compound & symmetry & system & functional & remark & result & measured \\
\hline
InSbSe$_4$ & P2/m & temperature: 900, bands: hse06 & Boltzmann transport with scattering in proportion to the density of states (r2SCAN's bands fitted to HSE06's, with spin-orbit coupling) & - & undoped Seebeck coefficient at 900 K (scattering rate proportional to the DOS) -133 μV/K & - \\
KNb2S4 & Imm2 & - & r2SCAN meta-GGA & - & current spin polarization P (majority minus minority) 0.00 %; min. plasma freq. over all directions 0.18 eV; largest principal value of the plasma frequency tensor 2.73 eV; ρλ figure of merit 34.4 10⁻¹⁶ Ω m²; ρ × λ (best axis) 22.0 10⁻¹⁶ Ω m²; v$_F$ (rms) 3.29 10⁵ m/s & - \\
defect chalcopyrite Ga$_2$CdS$_4$ & I$\bar{4}$ & - & r2SCAN meta-GGA & - & bulk modulus K 44 GPa & - \\
NiY$_4$S$_3$ & R$\bar{3}$m & - & DFT-LDA & - & volume 20.1 Å^3/atom & - \\
Sr$_3$GeO$_5$ & I4cm & - & HSE06 hybrid DFT & - & theoretical smallest direct gap 4.45 eV; theoretical electronic band gap E$_g$ with SOC included 4.45 eV & - \\
AgHoS$_2$ & P4$_3$2$_1$2 & - & r2SCANh & 4f levels left out & theoretical band-gap energy 2.60 eV & - \\
SrAl2Sb2O7 & R32 & - & r2SCAN+rVV10 & - & modulus of rigidity (G) 28 GPa; Young modulus 73 GPa & - \\
Ra$_2$Si & Pnma & - & r2SCAN meta-GGA & - & lattice thermal conductivity κ$_a$ at 300 K from r2SCAN BTE calculations 0.81 W/m-K; b-axis lattice thermal conductivity at 300 K from the Boltzmann transport equation with r2SCAN 0.85 W/m-K; r2SCAN BTE lattice thermal conductivity along c at 300 K 0.76 W/m-K; phonon mean-free-path at a normalised accumulated thermal conductivity of 0.5 at 300 K (Peierls–Boltzmann equation, r²SCAN) 12.2 nm; lattice contribution to the thermal conductivity at 300 K (directional average, single isotope per element, r2SCAN + BTE) 0.81 W/m-K; four-phonon contribution to the total scattering rate of heat-carrying phonons at 300 K (BTE, r2SCAN) 9.7 % & - \\
Bi$_4$Te$_3$Se$_3$ & R3m & temperature: 600, bands: hse06, doping: 19 & r2SCAN's bands fitted to HSE06's (with spin-orbit coupling) & - & band gap E$_g$ used in the calculation (HSE06 including spin–orbit interaction, overlap counted as negative) 0.23 eV & - \\
(110)-oriented Ni$_4$Ca$_3$Si$_4$ surface & I$\bar{4}$3m & ISPIN = 1 & r2SCAN meta-GGA & - & work function 2.92 eV & - \\
AgNi$_4$Nb & F$\bar{4}$3m & spin-orbit: if heavy & r2SCAN meta-GGA & - & r2SCAN square-wire resistivity ρ (w = 8 nm, T = 300 K, any SOC correction included) 57.7 uOhm cm & - \\
(113)-oriented W$_7$Zr surface & P4/mmm & - & r2SCAN+rVV10 & - & surface formation energy 3.74 J/m2 & - \\
InAlSeS2 & Cmc21 & - & an independent-particle absorption spectrum (r2SCAN+rVV10, shifted to HSE06's gap) & - & photovoltaic efficiency limit for an absorber thickness of 30 nm 2.0 %; theoretical energy of the absorption threshold above the fundamental gap 0.24 eV; birefringence at 589 nm 0.068; refractive index at 589 nm 2.62 & - \\
ZnY$_4$S$_3$ & I4/mmm & - & r2SCAN meta-GGA & - & electron–phonon coupling constant times mean square phonon energy (r2SCAN, including any spin–orbit correction) 90 meV²; electron-phonon-coupling-weighted log-average phonon energy 19.1 meV & - \\
CuIr$_2$Sc$_3$ & Cmmm & - & r2SCAN, from the optical spectrum & - & intraband plasma frequency 5.13 eV & - \\
(100)-oriented Sn$_2$TiO$_4$ surface & P4$_2$/mbc & - & r2SCAN meta-GGA & - & surface formation energy 0.29 J/m2 & - \\
CaRu2Ge2 & I4/mmm & (001) surface & r2SCAN meta-GGA & - & surface formation energy 1.10 J/m2 & - \\
Ba2ZnTeO6 & Fm-3m & - & r2SCANh & - & theoretical band-gap energy 2.58 eV & Ba2ZnTeO6 (12-layer polytype, R-3m): band gap = 3.52 eV (powder, UV-visible absorption) \\
ReScSi & Pnma & - & r2SCAN meta-GGA & - & bandwidth of hyperbolic dispersion 0.00 eV; C* (CIE L*C*h) 1; lightness L* 75; CIELAB a* -1; CIE 1976 colour parameter b* -1; minimum ħω_p over polarizations 2.42 eV & - \\
KAuS$_2$O$_8$ & C2/c & - & r2SCAN+rVV10 & - & volume 13.4 Å^3/atom & volume = 13.87 Å³/atom (diffraction) \\
(131)-oriented BiHg$_3$Cs surface & Cmcm & - & r2SCAN+rVV10 & - & work function 3.48 eV & - \\
YCoGa3Ge & I4mm & - & r2SCAN with the coupling to phonons & - & γ (r2SCAN) 4.86 mJ/(mol K²) & - \\
LiCu6 & R-3 & - & r2SCAN meta-GGA & - & magnetization M 0.00 μB/atom & - \\
Cd$_4$MgTh & P6/mmm & - & r2SCAN meta-GGA & - & theoretical band-gap energy 0.00 eV & - \\